Simulation summary

## CaLaAuCd (space group F-43m), on the lattice of CaLaAuZn
PET-OMAD-S (machine-learned potential) results
bulk modulus: 71 GPa

## Hf2Pt3Si4 (space group P-3m1, trigonal)
PET-OMat-S (machine-learned potential) results
bulk modulus: 133 GPa

## Mn2Cu9Sb (space group P4/mmm, tetragonal)
SevenNet-0 (machine-learned potential) results
bulk modulus: 99 GPa

## GaSb (space group Fm-3m)
AM05 results
bulk modulus: 65 GPa
experiment: GaSb (zincblende, F-43m): bulk modulus = 58 GPa (low-temperature limit)

## KAlSeS (space group P1)
PET-OMAD-S (machine-learned potential) results
bulk modulus: 17 GPa

## Cu2Mo2O7 (space group P-1)
SevenNet-0 (machine-learned potential) results
bulk modulus: 58 GPa

## CuAl2 (space group I4/mmm, tetragonal)
r2SCAN results
bulk modulus: 111 GPa
experiment: CuAl2 (I4/mcm): bulk modulus = 117 GPa (powder, equation of state fit)

## ordered MgP0.5As1.5 (space group Cmc21, orthorhombic)
GAM results
bulk modulus: 46 GPa